Calculated properties

Q: What does DFT-PBE give for FePd [P6₃/mmc]?
A: The V/N is 13.9 Å³/atom.

In experiments on GaN (P63mc), the volume is 11.52 Å³/atom (diffraction).
Task: estimate the DFT-PBEsol result for GaN [P6̄m2].
Answer: V/N 10.0 Å³/atom

Task: estimate the WC result for Zn₈S₅Se₃ [P3m1].
Answer: CBM effective mass 0.14 m₀

Task: estimate the optB88-vdW result for SnCdO₂ [P4mm] (at a pressure of 4 GPa).
Answer: V/N 15.6 Å³/atom

Q: What does optB88-vdW give for a sheet of PdPtSe₂S₂ (+2.25% uniaxial strain along the shortest lattice vector)?
A: The ionization potential (IP) is 5.41 eV.

Q: What does DFT-PBEsol give for ω-Ti?
A: The density of states N(E) averaged over approximately E_F ± 0.2 eV is 0.956 states/eV per atom, the Fermi velocity averaged over the Fermi surface is 2.355 10⁵ m/s and the total energy with respect to the body-centered cubic phase is -115.9 meV/atom.

Task: estimate the PET-OMAD-S+D3(BJ) (machine-learned potential) result for InAlSb2 [P3m1] (+0.5% biaxial strain in the (0001) plane).
Answer: V/N 30.8 Å³/atom

Experimentally, PtMn3 (Pm-3m) has a volume of 14.08 Å³/atom (diffraction).
Q: What does PET-OMat-S (machine-learned potential) give for PtMn₃ [Pm3̄m] (remark: not the ground state)?
A: The V/N is 13.1 Å³/atom.

Experiment gives TaC (Fm-3m) a volume of 11.04 Å³/atom (diffraction).
Task: estimate the DFT-PBEsol result for rock-salt TaC [Fm-3m].
Answer: V/N 10.9 Å³/atom

Q: What does revPBE give for InBSb2 [P-4m2] (remark: doubtful)?
A: The density of states N(E) averaged over approximately E_F ± 0.2 eV is 0.129 states/eV per atom.

Q: What does EAM (force field) give for Fe2PtCo [Pmmm] (remark: without LO-TO splitting)?
A: The top zone-centre optical mode is 281 cm-1.

Experimentally, unstrained InTaO4 (P2/c) has a volume of 11.98 Å³/atom (diffraction).
Q: What does PET-MAD-S 1.6 (machine-learned potential) give for InTaO₄ [Cmmm] (-2% equibiaxial strain in (100))?
A: The V/N is 11.9 Å³/atom.